Computed values

PbHfO₃ (space group #148), (112̄0) facet, 11.3 Å film | HSE12s | calculated minimum direct band gap: 4.577 eV; vs experimental value: bulk PbHfO3 (perovskite, Pbam): band gap = 3.4 eV (optical measurement)
V₃Cr₅ (space group #65) | HSE12s | N(E) within ~0.4 eV of EF: 0.607 states/eV per atom
ordered Sn₀.₅Si₀.₅O₂ (space group #20) | MACE-MPA-0 (machine-learned potential) | arithmetic mean of the Voigt and Reuss shear moduli: 19.84 GPa | Hill-averaged Young's modulus: 44.30 GPa | ν_VRH: 0.116 | isotropic aggregate VP: 3.748 km s⁻¹ | aggregate shear-wave velocity VS: 2.470 km s⁻¹ | ΘD (elastic): 307.5 K
Cu₂MgZnP₄O₁₄ (space group #5) | mBJ | net spin moment: 0.09 μB/atom